Computed values

CoLaSrH₆ [F-43m] was studied in LDA, where its net magnetic moment μ equals 0.00 μB per atom.

Within LDA, Mn₂TaS₆ [C2/m] (remark: doubtful: the k-mesh, or the interpolation on it, may be too coarse) is found to have a net magnetic moment μ of 0.58 μB per atom.

Co₅NiPt₄ [Cmmm] was studied in r2SCAN, where its net magnetic moment μ equals 1.24 μB per atom.

A (010)-oriented surface of FeY₂C₂ [C2/m] (10.0 Å thick film) was studied in v2-sregTM, where its net magnetic moment μ equals 0.39 μB per atom.

A (10-11)-oriented surface of Co₂Ir₂Ru [R-3m] (9.1 Å thick film) was studied in r2SCAN+rVV10, where its net magnetic moment μ equals 1.05 μB per atom.

Within r2SCAN, the (11-20) surface of CoAg3Al3 [R3m] (7.1 Å film) is found to have a net magnetic moment μ of 0.25 μB per atom.

Within HSE06, a (010)-oriented surface of NiPdCo₄ [Amm2] (6.4 Å thick film) (remark: doubtful: the run may have ended in a false, metastable or unconverged electronic or spin state) is found to have a net magnetic moment μ of 1.56 μB per atom.

Within MS0, a (110)-oriented surface of Al₃Fe₄Si [P4/mmm] (9.9 Å thick film) is found to have a net magnetic moment μ of 0.55 μB per atom.

NiK₂Cl₅ [I4mm] was studied in r2SCAN, where its net magnetic moment μ equals 0.12 μB per atom.

A (110)-oriented surface of GaFeMnMo [F-43m] (6.1 Å thick film) was studied in r2SCAN (remark: doubtful), where its net magnetic moment μ equals 1.29 μB per atom.

A (11-20)-oriented surface of PtCoFe [P-6m2] (4.1 Å thick film) was studied in rev-vdW-DF2+SOC, where its net magnetic moment μ equals 1.73 μB per atom.

A (11-20) film of BaNiF6 (about 11 Å thick, with Br for the outermost F) was studied in BEEF-vdW, where its net magnetic moment μ equals 0.21 μB per atom.

Within LDA, a free-standing 2D crystal of UNI [P4/nmm] (2-layer slab) is found to have a net magnetic moment μ of 0.67 μB per atom.

The (0001) surface of Ru3Co2Ni2 [R-3m] (14.3 Å film) was studied in PBEsol, where its net magnetic moment μ equals 0.32 μB per atom.

A (110)-oriented surface of CuPt₂Co₂ [Imm2] (8.5 Å thick film) was studied in SOGGA, where its net magnetic moment μ equals 0.85 μB per atom.

Within BEEF-vdW, the (311) surface of Mn3Pt [Pm-3m] (6.5 Å film) (remark: doubtful) is found to have a net magnetic moment μ of 1.09 μB per atom.

FeCsI₂Br [C2/m] was studied in PBEsol, where its net magnetic moment μ equals 0.80 μB per atom.

Within EV93, Ni₂CoFe [P-3m1] is found to have a net magnetic moment μ of 1.41 μB per atom.

Within PBEsol+SOC, a free-standing 2D crystal of FeTaTe₂ [P3m1] (1 ML) is found to have a net magnetic moment μ of 0.19 μB per atom.

Within BLYP, a (100)-oriented surface of FeLaCN [P4/nmm] (5.4 Å thick film) is found to have a net magnetic moment μ of 0.43 μB per atom.

MnFe7 [I4/mmm] was studied in PBEsol+SOC, where its net magnetic moment μ equals 1.95 μB per atom.

The (110) surface of FeCo3Ga2 [P4/mmm] (4.0 Å film) was studied in PBEsol, where its net magnetic moment μ equals 1.04 μB per atom.

Within r2SCAN, a (100)-oriented surface of Mn₃B₄ [Immm] (5.8 Å thick film) is found to have a net magnetic moment μ of 1.26 μB per atom.

A (10-10)-oriented surface of NiSn₂F₆ [P-3] (5.1 Å thick film) was studied in PBEsol+U, where its net magnetic moment μ equals 0.22 μB per atom.

PdCo₃Fe₄ [I4/mmm] was studied in PBEsol+SOC, where its net magnetic moment μ equals 2.02 μB per atom.

Within PBEsol, UGeO4 [I41/a] is found to have a net magnetic moment μ of 0.33 μB per atom.

When Fe2AlB2 (orthorhombic Fe2AlB2 type, Cmmm) is measured, the saturation moment per atom is 0.5 μB (powder, SQUID magnetometry). Fe2AlB2 [P4/mbm] was studied in PBEsol, where its net magnetic moment μ equals 0.52 μB per atom.

VCs₂Cl₄Br₂ [I4/mmm] was studied in HSE06, where its net magnetic moment μ equals 0.11 μB per atom.

A (001)-oriented surface of CuCo₈ [I4/mmm] (7.0 Å thick film) was studied in PBEsol, where its net magnetic moment μ equals 1.52 μB per atom.

GaFe₅V₄ [P4/mmm] was studied in LDA, where its net magnetic moment μ equals 0.22 μB per atom.

Co4Pd4PtNi4 [I4/m] was studied in PBEsol, where its net magnetic moment μ equals 0.90 μB per atom.

1T-VS2 [P-3m1] was studied in HSE06+D3(BJ), where its net magnetic moment μ equals 0.33 μB per atom.